First-principles data

| Crystal | Symmetry | Case | Functional | Calculated bandgap [eV] | observed |
|---|---|---|---|---|---|
| S (sulfur) | P3$_{2}$21 | - | r2SCAN0 | 4.2 | S (orthorhombic, Fddd): band gap = 2.6 eV |
| RbMgCrF$_{6}$ | P312 | - | SCAN0 | 7.8 | - |
| C$_{6}$H$_{7}$N$_{3}$O$_{3}$ | P2$_{1}$/c | (001) plane strained biaxially by -0.8% | RS-DDH | 5.8 | - |
| SnCuLa3Se7 | P6_3, #173 | (0001) in-plane biaxial strain of +2% | hybrid DFT (HSE06) | 2.3 | - |
| rhombohedral antimony(III) telluride | - | shear strain of +3.6% between the [11$\bar{2}$0] and [1$\bar{1}$00] directions | HSE06+D3 | 0.2 | unstrained Sb2Te3 (R-3m): band gap = 0.28 eV |
| AlB2 | P6/mmm | +3% uniaxial strain along [11-20], other dimensions held | HSE12s | 0.0 | - |
| Sc2In2Al3N7 | Cm | -0.8% uniaxial strain along [010] | DFT (r2SCAN) | 2.2 | - |
| Rb$_{2}$HgSnSe$_{4}$ | I$\bar{4}$2m | keeping the K$_{2}$HgSnSe$_{4}$ lattice | DFT (r2SCAN) | 1.9 | - |